Computed values

Q: What does HSE06 give for Au substituting for Ta in ferroelectric LiTaO3 (R3c) (1 in 14)?
A: The length of lattice vector a is 5.134 Å, the c-axis length is 13.75 Å, the average nearest-neighbor distance at the 6-coordinate dopant site is 1.980 Å and the change in average atomic volume is -0.438 %.

As measured, Gd2O3 (C2/m) has an optical gap of 5.1 eV (roughly, at an unstated temperature, by electron energy-loss spectroscopy, on a thinned polycrystal).
Q: What does DD-RSH-CAM give for monoclinic Gd$_2$O$_3$ (C2/m, no. 12)?
A: The calculated largest energy gap near the Fermi level is 6.133 eV, the calculated occupied-unoccupied gap is 6.133 eV and the largest local magnetic moment (spin contribution) is 6.983 Bohr magnetons.

Q: What does sX-LDA give for Ba2HfS2Se2 (I4/mmm)?
A: The calculated lowest direct band-gap energy E$_{dir}$ is 0.991 eV.

Q: What does r²SCAN give for MgV$_2$Pd$_9$ (P4/mmm, no. 123)?
A: The mean density of states in a window of roughly ±0.4 eV centred on E$_F$ is 0.856 states/eV per atom, the spin polarisation of the electronic states near the Fermi level is 36.34 % and the largest local magnetic moment (spin contribution) is 1.500 Bohr magnetons.

Q: What does GGA-PBEsol give for K3Ag3As2 (R-3m)?
A: The calculated electronic band gap is 1.05 eV.

Q: What does PET-MAD-S 1.6 (machine-learned potential) give for TaV$_3$B$_4$ (Cm, no. 8)?
A: The bulk modulus K is 249 GPa.

Q: What does r²SCAN+SOC give for the (100) surface of Y2ZrP3 (I4/mmm) (9.7 Å film)?
A: The mean density of states in a window of roughly ±0.2 eV centred on E$_F$ is 0.252 states/eV per atom.

Q: What does GGA-PBEsol give for Al$_4$N$_2$AsP (Cc, no. 9)?
A: The formation energy from the elements is -0.71 eV/atom.

Task: estimate the SG4 result for YPd$_2$Sn$_2$(100) (P4/nmm, no. 129) (6.6 Å film).
Answer: electron work function 3.95 eV

Task: estimate the HISS result for the (100) surface of Ag8Al (I4/mmm) (12.8 Å film) (remark: doubtful).
Answer: mean density of states in a window of roughly ±0.2 eV centred on E$_F$ 0.227 states/eV per atom

Q: What does GGA-PBEsol give for cadmium replacing indium (CdIn) (14-fold site) in ordered Zr$_{0.5}$Ti$_{0.5}$PdCuIn (P$\bar{4}$m2, no. 115) (1 in 8)?
A: The substitution energy E$_{sub}$ is 0.53 eV.

Task: estimate the r²SCAN result for a neutral vacant nickel site (VNi) (site 1 of 3) in Ni$_7$Sn (P$\bar{6}$m2, no. 187) (24-atom cell).
Answer: average outward relaxation of the first-neighbor shell around the defect 0.005 Å and maximum host-atom displacement 0.025 Å

Task: estimate the HISS result for a nanosheet of BiRhBr$_6$ (C2, no. 5) (3 layers).
Answer: valence band maximum below the vacuum level 7.53 eV

Task: estimate the GGA-PBEsol result for Mo$_2$VO$_6$ (P4$_2$/mnm, no. 136).
Answer: mean density of states in a window of roughly ±0.4 eV centred on E$_F$ 0.487 states/eV per atom, spin polarisation of the electronic states near the Fermi level 27.41 % and largest local magnetic moment (spin contribution) 0.717 Bohr magnetons

Q: What does r²SCAN give for aluminum replacing iridium (AlIr) in post-perovskite CaIrO$_3$ (1 in 6)?
A: The length of lattice vector a is 3.123 Å, the lattice parameter b is 9.786 Å, the c-axis length is 7.249 Å, the average nearest-neighbor distance at the 6-coordinate dopant site is 1.934 Å and the change in average atomic volume is -1.618 %.

Task: estimate the r²SCAN+rVV10 result for nickel replacing iridium (NiIr) (next to 4 Ir and 8 Nb) in Nb$_3$Ir$_4$Zn (P4/mmm, no. 123) (1 in 16).
Answer: mean density of states in a window of roughly ±0.4 eV centred on E$_F$ 0.731 states/eV per atom

Experiment gives Mn3GaN (cubic, Pm-3m) an ordered moment of 2.34 μB (for Mn, 4.2 K).
Q: What does LDA give for Mn$_3$GaN (R$\bar{3}$m, no. 166)?
A: The mean density of states in a window of roughly ±0.4 eV centred on E$_F$ is 0.786 states/eV per atom, the spin polarisation of the electronic states near the Fermi level is -15.05 % and the largest local magnetic moment (spin contribution) is 1.108 Bohr magnetons.

Q: What does HSE06 give for K$_2$Ag$_2$ZrTe$_4$ (C222, no. 21)?
A: The length of lattice vector a is 6.512 Å, the lattice parameter b is 14.76 Å, the c-axis length is 6.506 Å, the mass density is 4.758 g/cm3, the average distance from each atom to its closest neighbor is 2.996 Å and the average distance d$_{avg}$ from Ag to the 4 nearest atoms is 2.830 Å.

Task: estimate the HSE06+D3(BJ) result for a neutral Ga vacancy (site 2 of 4) in Ga4Se3S (Pmc21) (32-atom cell) (remark: doubtful: the run may have ended in a false, metastable or unconverged electronic or spin state).
Answer: calculated largest energy gap near the Fermi level 1.484 eV, calculated occupied-unoccupied gap 0.000 eV, total spin magnetic moment of the cell 0.250 Bohr magnetons and largest local magnetic moment (spin contribution) 0.096 Bohr magnetons

Q: What does r²SCAN+rVV10 give for niobium replacing germanium (NbGe) in MgLa$_2$GeO$_6$ (R$\bar{3}$, no. 148) (1 in 4)?
A: The substitution energy E$_{sub}$ is -1.71 eV.

Q: What does HSE06 give for the (010) surface of Ba2SrSn2Sb4 (C2/m) (5.3 Å film)?
A: The calculated electronic band gap is 0.48 eV.

Q: What does N12 give for zinc replacing platinum (ZnPt) in Ti$_3$Pt (Pm$\bar{3}$n, no. 223) (1 in 8)?
A: The mean density of states in a window of roughly ±0.4 eV centred on E$_F$ is 1.253 states/eV per atom.

Q: What does r²SCAN give for a neutral vacant silver site (VAg) in AgTaO$_3$ (R$\bar{3}$c, no. 167) (40-atom cell, from the pure elements)?
A: The formation energy E$_f$ is 1.00 eV.

Task: estimate the HSE06 result for CaMg$_2$PBi(11$\bar{2}$0) (P3m1, no. 156) (8.9 Å film).
Answer: E$_{surf}$ 0.62 J m-2

Q: What does HSE06 give for a (101)-oriented surface of YCuBi₂ (No. 129) (8.1 Å film)?
A: The mean density of states in a window of roughly ±0.2 eV centred on E$_F$ is 0.119 states/eV per atom.

Q: What does SevenNet-0 (machine-learned potential) give for Co$_2$ZnAl$_3$ (P4/mmm, no. 123) (remark: doubtful: it relaxed to a cell whose proportions differ from the given one's by over 8%; without LO-TO splitting)?
A: The highest phonon wavenumber at q = 0 (without LO–TO splitting) is 344 cm⁻¹.

Q: What does GGA-PBEsol give for phosphorus replacing oxygen (PO) in LiH$_2$OCl (Pmma, no. 51) (1 in 8)?
A: The substitution energy E$_{sub}$ is 5.87 eV.

Q: What does GGA-PBEsol give for Zr$_3$O(11$\bar{2}$0) (P6$_3$22, no. 182) (8.4 Å film)?
A: The E$_{surf}$ is 2.35 J m-2.

Task: estimate the GGA-PBEsol result for LuGaB2O5N (P1) (middle pair).
Answer: total spin magnetic moment of the cell 2 Bohr magnetons, largest local magnetic moment (spin contribution) 0.472 Bohr magnetons and pair interaction energy E$_{int}$ (negative values indicate attraction) 0.021 eV

Task: estimate the HSE06 result for a neutral Si vacancy in Ge2Si (P31m) (36-atom cell) (remark: doubtful).
Answer: total spin magnetic moment of the cell 2 Bohr magnetons

Task: estimate the r²SCAN result for Sc substituting for Y (17-fold site) in Y3Ag3Ga8 (C2/m) (1 in 6).
Answer: length of lattice vector a 13.55 Å, lattice parameter b 9.486 Å, c-axis length 4.259 Å, average nearest-neighbor distance at the 17-coordinate dopant site 3.225 Å and change in average atomic volume -1.146 %

Task: estimate the LDA result for a neutral vacant nitrogen site (VN) in Sr$_3$RhN$_3$ (P6$_3$/m, no. 176) (28-atom cell).
Answer: mean density of states in a window of roughly ±0.4 eV centred on E$_F$ 0.657 states/eV per atom